First-principles data

| crystal | space group | system | method | calculated band gap [eV] | lab value |
|---|---|---|---|---|---|
| AlScInN3 | Imm2 | - | r²SCAN | 2.39 | - |
| hexagonal RuSc2N2O2 | P-6m2, no. 187 | - | LAK | 0.00 | - |
| monoclinic CdBe3O4 | Pm, no. 6 | - | HSE06@PBE | 3.40 | - |
| orthorhombic SnHfS4 | Cmmm, no. 65 | - | r2SCAN+rVV10 | 0.00 | - |
| Hf8O13 | R-3 | - | HSEsol | 1.40 | - |
| trigonal Al2PSb | P3m1, no. 156 | - | GW (G₀W₀@PBE) | 1.03 | - |
| tetragonal Ni8PI | P-4, no. 81 | - | LDA | 0.00 | - |
| ZrTiO4 | Pmn21 | -0.8% biaxial strain in the (010) plane | GGA-PBEsol | 3.35 | unstrained ZrTiO4 (alloy, Pbcn): band gap 3.65 eV (diffuse reflectance at room temperature) |